Calculated properties

crystal & symmetry & case & method & remark & result & expt. \\
\hline
copper gallium diselenide (CuGaSe2) & P6_3/mmc, #194 & - & r²SCAN & - & volume 23 Å³ per atom & CuGaSe2 (I-42d): volume 21.76 Å³/atom (293 K, diffraction) \\
tantalum niobium silicide TaNb2Si2 & P4/mbm, #127 & - & r²SCAN & - & density of states within about 0.2 eV of the Fermi level 0.559 states/eV per atom & - \\
corundum-type gallium oxide & - & -3.6% (10-10) biaxial strain & GFN1-xTB (tight binding) & - & volume 10 Å³ per atom & unstrained Ga2O3 (C2/m): volume 10.44 Å³/atom (273 K, diffraction) \\
CuCNS & P6_3mc, #186 & - & MACE-MPA-0 (machine-learned potential) & - & formation energy 0.1 eV per atom & - \\
strontium phosphide Sr2P & Pnnm, #58 & - & HSE06 & - & density of states within about 0.2 eV of the Fermi level 0.721 states/eV per atom & - \\
Ta2MoLi & P4/mmm & - & r²SCAN & - & volume 16 Å³ per atom & - \\
MgAgAs-type LuNiSb & - & - & r²SCAN & - & mean lattice thermal conductivity at 300 K 11.19 W/(m K); mean lattice thermal conductivity at 300 K with a single isotope of each element 11.44 W/(m K) & thermal conductivity 5.9 W/(m K) (polycrystal, 300 K, less the electrons' part, laser flash) \\
cobalt palladium germanide CoPdGe4 & R-3m, #166 & - & r2SCAN+rVV10 & - & density of states within about 0.2 eV of the Fermi level 0.310 states/eV per atom & - \\
CaMnRhP2 & I-4m2 & +1% uniaxial strain along [100], other dimensions held & r²SCAN & - & lowest optical phonon at the zone centre (negative if imaginary) 167.3 cm⁻¹ & - \\
Nb6VPt & Pm-3 & - & PET-OMat-S (machine-learned potential) & - & lowest optical phonon at the zone centre (negative if imaginary) 109.5 cm⁻¹ & - \\
rubidium lithium tin chloride RbLiSnCl6 & P312, #149 & -1.6% (0001) biaxial strain & PBEsol & - & energy relative to the unstrained cell 1.315 meV/atom; mean in-plane stress, positive in tension -0.457 GPa & - \\
Cu2ZnSnS2Te2 & Fmm2 & - & LDA & without LO-TO splitting & highest zone-center phonon 295 cm⁻¹ & - \\
barium disilicide (BaSi2) & P4_332, #212 & +2.4% (001) biaxial strain & PBEsol & - & volume 25 Å³ per atom & unstrained BaSi2 (P-3m1): volume 25.20 Å³/atom (diffraction) \\
vanadium nickel silicide VNi2Si2 & I4/mmm, #139 & - & HSE12s & doubtful; without LO-TO splitting & highest zone-center phonon 570 cm⁻¹ & - \\
intermetallic Ca2Zn2In & Immm, #71 & - & PET-MAD-S 1.6 (machine-learned potential) & - & bulk modulus 41 GPa & - \\
hafnium tin oxide HfSn3O8 & I-42m, #121 & - & r²SCAN & - & mean electronic relative permittivity 4.671; long-wavelength refractive index (mean over directions) 2.161; birefringence (extraordinary less ordinary index) -0.069 & - \\